Calculated properties

orthorhombic Cs2 O2 Pd1 (Immm, #71) | BEEF-vdW | atomic volume 21.6 Å^3/atom
tetragonal Co1 Cr1 Pt6 (P4mm, #99), +2% biaxial strain in the (001) plane | PBEsol | atomic volume 14.5 Å^3/atom
orthorhombic Br1 I2 Li3 (Imm2, #44) | MS-PBEl | atomic volume 31.3 Å^3/atom
Bi2GeO5 (Cmc21), +1.5% biaxial strain in the (001) plane | PBEsol | atomic volume 14.8 Å^3/atom; vs experiment: unstrained Bi2GeO5 (Cmc21): volume = 14.46 Å³/atom (diffraction)
tetragonal Cr1 Pd5 Te1 (P4/mmm, #123), at 8 GPa | r2SCAN | atomic volume 16.1 Å^3/atom
orthorhombic Al2 Cu2 Ir1 Mo1 (Fmm2, #42) | optB88-vdW | atomic volume 14.4 Å^3/atom
tetragonal As1 Cs2 Mg4 Na2 Sb3 (I4mm, #107) | r2SCAN | atomic volume 33.3 Å^3/atom
tetragonal Fe1 Ru6 Zn1 (P4/mmm, #123) | MACE-MPA-0 (machine-learned potential) | atomic volume 13.6 Å^3/atom
tetragonal Ag2 Li2 S4 Ti1 (I-42m, #121), -1% uniaxial strain along [001] | PET-OMat-S (machine-learned potential) | atomic volume 21.3 Å^3/atom
Na3Mn2BiO6 (C2) | HSE06 | atomic volume 12.3 Å^3/atom
tetragonal C1 O2 (P42/mnm, #136) | rev-vdW-DF2 | atomic volume 14.0 Å^3/atom; vs experiment: C1 O2 (Pa-3): volume = 14.82 Å³/atom (150 K, diffraction)
monoclinic Ag8 Ca1 Sr3 (C2, #5), at 1 GPa | PET-OMat-S (machine-learned potential) | atomic volume 25.1 Å^3/atom